Calculated properties

| Crystal | Space group | System | Functional | Remark | Result | experiment |
|---|---|---|---|---|---|---|
| CuSnBiTe | R3m, No. 160 | - | LAK | doubtful: it includes the strain energy of another functional's geometry | formation energy -0.04 eV/atom | - |
| Ti2PtIn | P4/mmm | - | HSE06 | - | density of states within about 0.2 eV of the Fermi level 0.865 states/eV per atom; mean Fermi velocity 4.115 10⁵ m/s | - |
| Rh2PdAl | P4/mmm, No. 123 | - | PBEsol | - | bulk modulus 227 GPa | - |
| RbNa4CuO2Se | P4/mmm, No. 123 | - | PBEsol | - | lowest optical phonon at the zone centre (negative if imaginary) 61.05 cm⁻¹; mean electronic relative permittivity 3.733; long-wavelength refractive index (mean over directions) 1.932 | - |
| BaMgBO3F | P-6, No. 174 | - | PBEsol | - | volume 13.3 Å³/atom | - |
| PtCu2In | P4/mmm, No. 123 | - | r²SCAN | - | resistivity from phonons at 300 K (in the basal plane) 7.731 μΩ cm; resistivity from phonons at 300 K (along c) 13.27 μΩ cm; electron-phonon coupling constant λ 0.354; electrons' mean free path at 300 K 11.54 nm | - |
| 1T-niobium diselenide | - | - | PBEsol+DMFT | - | largest lasting moment of a d shell in the paramagnet 0.179 μB; largest instantaneous moment of a d shell 1.715 μB; mass enhancement of the quasiparticles 1.131 | - |
| InB4N4P | R3m, No. 160 | - | LDA | - | density of states within about 0.2 eV of the Fermi level 0.119 states/eV per atom | - |
| CaPdAgSi2 | I-4m2 | - | r²SCAN | - | volume 18.1 Å³/atom | - |
| HfZr3CN3 | Pm-3m | - | PBEsol | - | Poisson's ratio (Hill average) 0.234; longitudinal speed of sound in a polycrystal 7.507 km/s; transverse speed of sound in a polycrystal 4.423 km/s; elastic Debye temperature 639.1 K | - |
| MoTi2SiC4 | P3m1, No. 156 | - | PET-OMat-S (machine-learned potential) | - | lowest optical phonon at the zone centre (negative if imaginary) 95.71 cm⁻¹ | - |
| β′-molybdenum trioxide | - | under biaxial strain of -2% in the (001) plane | CHGNet 0.3.0 (machine-learned potential) | - | volume 14.6 Å³/atom | unstrained MoO3 (P21/c): volume 13.34 Å³/atom (diffraction) |
| strontium hafnate | Cmcm, No. 63 | in the unit cell of SrPtO3 | GW (G₀W₀@HSE06) | - | calculated band gap 4.97 eV | unstrained SrHfO3 (cubic perovskite, Pm-3m): band gap 6.1 eV |
| Sc3Ti3W2Zn4 | I4/mmm, No. 139 | - | optB88-vdW | - | density of states within about 0.4 eV of the Fermi level 1.029 states/eV per atom; spin polarisation near the Fermi level -0.21 %; largest spin moment on one atom 0.722 μB | - |
| MnZnTe2 | P-4m2 | - | PBEsol+DMFT | - | largest lasting moment of a d shell in the paramagnet 4.720 μB; largest instantaneous moment of a d shell 4.750 μB | - |
| ordered ZnS0.5Se0.5 | R3m, No. 160 | under biaxial strain of +1% in the (0001) plane | LDA | - | calculated band gap 1.23 eV | - |
| ordered Ba0.5Sr0.5SO4 | R-3, No. 148 | under 5 GPa pressure | PBEsol | without LO-TO splitting | highest zone-center phonon 1157 cm-1 | - |
| In4Ga2N3As3 | P3m1, No. 156 | - | PBEsol | without LO-TO splitting | highest zone-center phonon 573 cm-1 | - |
| RaMgBiH | P3m1, No. 156 | - | r²SCAN | - | electron effective mass 0.23 m_e | - |
| NbIr3 | Pm-3m | +3% uniaxial strain along [110] | PBEsol | - | lowest optical phonon at the zone centre (negative if imaginary) 115.0 cm⁻¹ | - |
| Hf2ZrSiO8 | I-4 | - | MS0 | - | formation energy -3.50 eV/atom | - |
| CdB2SiO6 | R-3, No. 148 | - | revPBE0 | - | elastic constant C33 189.5 GPa; elastic constant C44 44.02 GPa; Poisson's ratio (Hill average) 0.292; longitudinal speed of sound in a polycrystal 7.676 km/s; transverse speed of sound in a polycrystal 4.160 km/s; elastic Debye temperature 657.4 K | - |
| Rb2TeBrCl5 | Cm, No. 8 | - | HSE06 | doubtful: it includes the strain energy of another functional's geometry | energy of mixing from Rb2TeBr6 and Rb2TeCl6 in the I4/m structure 1.912 meV/atom | - |
| RbBe4As3 | P4/mmm | - | MACE-MPA-0+D3(BJ) (machine-learned potential) | - | lowest optical phonon at the zone centre (negative if imaginary) 55.08 cm⁻¹ | - |
| K2MgBrClI2 | Immm, No. 71 | - | PBEsol | - | volume 33.0 Å³/atom | - |
| Mg3Sc4Ru | P4/mmm, No. 123 | - | SevenNet-l3i5 (machine-learned potential) | - | elastic constant C44 36.39 GPa; Poisson's ratio (Hill average) 0.323; longitudinal speed of sound in a polycrystal 4.997 km/s; transverse speed of sound in a polycrystal 2.557 km/s; elastic Debye temperature 305.6 K | - |
| Co2Al2PbSi | Imma, No. 74 | - | PBEsol | - | longitudinal speed of sound in a polycrystal 5.232 km/s; transverse speed of sound in a polycrystal 2.958 km/s; elastic Debye temperature 395.4 K | - |
| In8SnPb | C2/m, No. 12 | -2.4% (010) biaxial strain, out-of-plane dimension fixed | HSE06 | - | density of states within about 0.2 eV of the Fermi level 0.388 states/eV per atom; energy relative to the unstrained cell 9.297 meV/atom; mean in-plane stress, positive in tension -2.398 GPa | - |
| TiAs2O6ClF | P3, No. 143 | - | HSE06+D3 | doubtful: the cell and its end members may not have kept one structure | energy of mixing from TiAs2O6F2 and TiAs2O6Cl2 in the P-3 structure 2.441 meV/atom | - |
| Ag2RuBr6 | R-3, No. 148 | - | rVV10 | - | magnetic moment 0.22 μB/atom | - |
| Fe2Co3Si | P-3m1 | - | HSE06 | - | density of states within about 0.2 eV of the Fermi level 0.112 states/eV per atom; spin polarisation near the Fermi level 100 %; shear modulus (Hill average) 121.0 GPa; Young's modulus (Hill average) 303.3 GPa; elastic constant C11 384.8 GPa; elastic constant C12 122.2 GPa | - |
| In4BSb5 | Imm2, No. 44 | - | rMS-RPBEl | - | calculated band gap 0.00 eV | - |